Computed values

crystal, symmetry, system, experiment, functional, remark, result
Pb₂SSe, No. 123, "(110)-oriented surface, t_film = 12.0 Å", -, HSE06@PBE, -, E_vac − E_VBM 4.63 eV
NiCuAl intermetallic, No. 156, "(112̄0)-oriented surface, t_film = 6.7 Å", -, PBEsol, -, average DOS within approximately ±0.2 eV of the Fermi level 0.808 states/eV per atom
monoclinic CuMnO₂, -, -, "a = 5.592, b = 2.883, c = 5.892 Å (on the paper's own axes)", PBEsol, not the ground state, unit-cell parameter a 5.545 Å; b-axis length 2.872 Å; c-axis lattice parameter 5.832 Å
B27 TiSi, -, "(001)-oriented surface, t_film = 5.0 Å", -, PBEsol, -, WF 4.36 eV
manganese palladium telluride MnPdTe₂, No. 164, "(101̄0)-oriented surface, t_film = 10.7 Å", -, PBEsol, -, mean nearest-neighbour (NN) spacing 2.740 Å; geometric slab thickness excluding atomic radii 9.518 Å; closest atom–atom distance 2.718 Å
GaAlO3, R-3, "(0001) surface, 8.9 Å film", -, PBE+D3, -, E_vac − E_VBM 6.62 eV
MoSSe, No. 187, "substitutional P on the Se site (PSe), 1 out of 8", -, rVV10, -, substitution energy 1.15 eV
HfZrNbN3, I4mm, "(110) surface, 8.9 Å film", -, PBEsol, -, E_surf 1.56 J/m²